[r²SCAN] AlLaSi2 [P-3m1]: density = 4.24 g cm⁻³, E_compound − E_competing phases = -5 meV/atom, energy of cohesion = 4.78 eV per atom, DOS at the Fermi level = 0.29 per eV per atom
[r²SCAN] AgNd5Te4 [Immm]: lowest energy change on exchanging the positions of two dissimilar atoms = -0.20 eV
[r²SCAN] Ba2C [C2/m]: maximum local magnetic moment = 0.46 Bohr magnetons, saturation magnetic polarisation Js = 0.00 T, modulus of the electron spin polarization P(EF) = 0.00 %, energy of the lowest non-ferromagnetic order relative to the ferromagnetic state = -12.1 meV per magnetic atom
[r²SCAN] SrCu3Al5 [Cmcm]: total magnetic moment per atom = 0.00 Bohr magnetons per atom
[r2SCANh] calcite-type FeBO3: maximum local magnetic moment = 4.05 Bohr magnetons, saturation magnetic polarisation Js = 0.00 T, energy of the lowest non-ferromagnetic order relative to the ferromagnetic state = -118 meV per magnetic atom [experimental value: ordered moment 4.7 μB (for Fe, at 77 K), saturation magnetisation 0.0115 T (300 K)]
[G0W0 with spin-orbit coupling] SnK2O2 [P-1]: theoretical energy gap = 3.21 eV
[PBEsol] C15 Ir2Y(211) surface: γ_surf = 2.31 J/m2
[r2SCAN, without spin-orbit coupling, over all directions] Al2Ba3P4 [Pnma]: conduction-band effective mass = 1.05 mₑ
[r2SCANh] defect chalcopyrite Ga2CdTe4 [I-4]: total magnetic moment per atom = 0.00 Bohr magnetons per atom
[r²SCAN] rock-salt LaO [Fm-3m], (100) surface: E_vac − EF = 2.47 eV
[r2SCAN+rVV10] ZnMgSeS [Pna21]: density = 3.70 g cm⁻³, E_compound − E_competing phases = 57 meV/atom, energy of cohesion = 3.53 eV per atom
[the Bethe-Salpeter equation (on r2SCAN's bands)] Sr3HgGa8Se16O48 [P1]: BSE binding energy of the lowest singlet exciton = 1.071 eV, total oscillator strength of the lowest bright exciton = 0.11 per nm³, oscillator strength of the first bright exciton along its strongest polarization direction = 0.3 per nm³, E(S1) − E(T1) = 568.5 meV